According to r2SCAN, Li5AgS4 (space group C2/m) has a formation energy of -1.1 eV atom⁻¹.

At the LDA level, Hf3SSe2Te3 (space group P3m1) (remark: doubtful: it includes the strain energy of another functional's geometry) shows a formation energy of -1.1 eV atom⁻¹.

According to PET-MAD-S 1.6 (machine-learned potential), K2NaBi (space group P63/mmc) has a formation energy of -0.5 eV atom⁻¹.

At the PET-OMat-S (machine-learned potential) level, monoclinic potassium gold silver telluride K2AuAgTe2 (space group C2/m, monoclinic) shows a formation energy of -0.7 eV atom⁻¹.

When SiSe2 (Ibam) is measured, the formation enthalpy is -0.61 eV/atom (298 K, thermochemical tables). According to r²SCAN+D3(BJ), hexagonal SiSe2 (space group P63/mmc, hexagonal) (remark: doubtful: it relaxed to a cell whose proportions differ from the given one's by over 8%) has a formation energy of 0.0 eV atom⁻¹.

At the PBEsol level, Y5Sc3Sb6As2 (space group R-3m) shows a formation energy of -1.2 eV atom⁻¹.

According to HSE06, orthorhombic Hf3Zn5 intermetallic (space group Pmmm, orthorhombic) (remark: doubtful: it includes the strain energy of another functional's geometry) has a formation energy of -0.1 eV atom⁻¹.

At the PBEsol level, tetragonal Pu3Sn intermetallic (space group P4mm, tetragonal) (remark: doubtful) shows a formation energy of -0.5 eV atom⁻¹.

At the LDA level, monoclinic mercury manganese hydride HgMnH6 (space group C2/m, monoclinic) (remark: doubtful: it includes the strain energy of another functional's geometry) shows a formation energy of 0.3 eV atom⁻¹.

According to PBEsol, trigonal ordered In0.5Ga0.5P0.25Sb0.75 (space group P3m1, trigonal) has a formation energy of 0.0 eV atom⁻¹.

According to vdW-DF, tetragonal NiPtAl2 intermetallic (space group P4/mmm, tetragonal) has a formation energy of -0.8 eV atom⁻¹.

At the RPA@r²SCAN level, TiNbW2C3 (space group Cm) shows a formation energy of -0.5 eV atom⁻¹.

As measured, AuSn (P63/mmc) has a formation enthalpy of -30.5 kJ/mol (at 273 K, by metal solution calorimetry). At the RPA@r²SCAN level, AuSn (space group Immm) (remark: doubtful: it includes the strain energy of another functional's geometry) shows a formation energy of -0.1 eV atom⁻¹.

At the PBEsol level, monoclinic RhRb3ClF5 (space group Cm, monoclinic) shows a formation energy of -2.2 eV atom⁻¹.

At the r2SCAN level, tetragonal Cs2HAuBr6 (space group I4/mmm, tetragonal) shows a formation energy of -1.2 eV atom⁻¹.

According to SCAN, monoclinic aluminum tantalum carbide Al2TaC2 (space group C2/m, monoclinic) (C2/m-ordered) (remark: doubtful: it includes the strain energy of another functional's geometry) has a formation energy of 0.0 eV atom⁻¹.